First-principles data

According to DFT (PBEsol), W$_2$TaTi$_2$N$_5$ (#156) has a density of states within about 0.4 eV of the Fermi level of 0.429 states/eV per atom.

According to PET-OMat-S (machine-learned potential), Zr$_5$S$_4$ (#87) has a shear modulus (Hill average) of 48.44 GPa, a Young's modulus (Hill average) of 123.3 GPa, an elastic constant C11 of 135.3 GPa, an elastic constant C12 of 75.50 GPa, an elastic constant C13 of 54.74 GPa and an elastic constant C33 of 176.1 GPa.

According to r2SCAN meta-GGA, a Fe-for-Si substitution (site 2 of 4) in Sn$_4$Si$_4$C$_5$Ge$_3$ (#1) (1 out of 8) has a lattice constant a of 3.537 Å, a lattice constant b of 6.457 Å, a lattice constant c of 12.20 Å, a mean distance from the doped site to its 2 nearest neighbours of 1.970 Å and a change in volume per atom of -0.792 %.

At the r2SCAN meta-GGA level, the (101) surface of MgY3Ir2 (P4/mmm) (9.9 Å film) shows a mean distance to the nearest neighbour of 2.850 Å, a distance between the film's outermost nuclei of 8.428 Å and a shortest distance between two atoms of 2.642 Å.

According to DFT (PBEsol), a Sb-for-Mg substitution in WZn$_2$MgN$_4$ (#121) (1 out of 5) has a calculated widest gap near the Fermi level of 1.235 eV and a calculated gap between filled and empty levels of 0.160 eV.

According to TM, ordered Mg$_{0.2}$Cd$_{0.2}$Zn$_{0.6}$Te (#44) (remark: doubtful: it includes the strain energy of another functional's geometry) has a formation energy of -0.43 eV per atom.

At the HSE06 hybrid DFT level, InRu$_4$Sc$_5$ (#123) shows a density of states within about 0.2 eV of the Fermi level of 0.426 states/eV per atom.

At the r2SCAN meta-GGA level, Al$_3$Y$_5$C$_4$ (#127) shows a density of states within about 0.4 eV of the Fermi level of 0.282 states/eV per atom.

According to r²SCAN+D3(BJ), the (11-20) surface of Nb3PdS6 (R-3) (5.8 Å film) has a work function of 5.39 eV.

At the r2SCAN meta-GGA level, a Zn-for-Au substitution (site 1 of 3) in Au$_3$PtY$_4$ (#25) (1 out of 12) shows a density of states within about 0.4 eV of the Fermi level of 0.664 states/eV per atom.

At the r2SCAN meta-GGA level, a Ru-for-Fe substitution in FeLa$_2$LiO$_6$ (#148) (1 out of 4) (remark: not the ground state) shows a lattice constant a of 5.484 Å, a lattice constant c of 13.17 Å, a mean distance from the doped site to its 6 nearest neighbours of 1.937 Å and a change in volume per atom of 1.977 %.

At the DFT (PBEsol) level, the ZnNiTi$_4$(110) surface (#123) (film thickness 6.3 Å) shows a net magnetic moment of 0.36 μB per atom.

At the DFT (PBEsol) level, Co$_2$TiP$_2$ (#164) shows a density of states within about 0.2 eV of the Fermi level of 0.738 states/eV per atom, a shear modulus (Hill average) of 86.91 GPa, a Young's modulus (Hill average) of 226.5 GPa, an elastic constant C11 of 306.3 GPa, an elastic constant C12 of 155.9 GPa and an elastic constant C13 of 131.5 GPa.

At the PET-OMAD-S (machine-learned potential) level, SrMgAgSn2 (I-4m2) shows an elastic constant C44 of 26.57 GPa, a Poisson's ratio (Hill average) of 0.279, a longitudinal speed of sound in a polycrystal of 3.664 km/s, a transverse speed of sound in a polycrystal of 2.029 km/s and an elastic Debye temperature of 228.1 K.

At the r²SCAN-L level, AlFe (#221) shows a density of states within about 0.4 eV of the Fermi level of 1.109 states/eV per atom, a spin polarisation near the Fermi level of -71.20 % and a largest spin moment on one atom of 0.752 μB. Experiment gives it an ordered moment of 0 μB (for Fe).

According to HSE06 hybrid DFT, Hg substituting for In (site 6 of 6) in In8P3As5 (Cm) (1 in 16) (remark: doubtful: it includes the strain energy of another functional's geometry) has a substitution energy of 1.66 eV.

At the DFT (PBEsol) level, the (100) surface of LaZn3Al (I4mm) (8.6 Å film) shows a work function of 3.66 eV.

At the WC level, ordered PbSe$_{0.375}$Te$_{0.625}$ (#10) shows a mean electron effective mass of 0.13 electron masses.

At the vdW-DF-C09 level, a neutral O interstitial in NbWV2S8 (P3m1) (36-atom cell, from the pure elements) (remark: doubtful: it includes the strain energy of another functional's geometry) shows a formation energy of -0.46 eV.

According to HSE06 hybrid DFT, the Sr$_5$Si$_4$(010) surface (#12) (film thickness 9.6 Å) has a calculated band gap of 0.00 eV.

According to vdW-DF-cx, La2Pt6Zn (P-3m1) has a density of states within about 0.4 eV of the Fermi level of 0.381 states/eV per atom.

According to r2SCAN meta-GGA, a neutral vacancy on the Te sublattice (site 1 of 2) in La$_8$GeTe$_4$S$_3$ (#166) (32-site supercell) has a density of states within about 0.4 eV of the Fermi level of 0.513 states/eV per atom.

At the HSE06 hybrid DFT level, the CrNb$_4$N$_5$(100) surface (#87) (film thickness 13.7 Å) shows a net magnetic moment of 0.21 μB per atom.

At the HSE06 hybrid DFT level, fergusonite NbLuO$_4$ (#15) shows a volume of 11.9 Å³ per atom.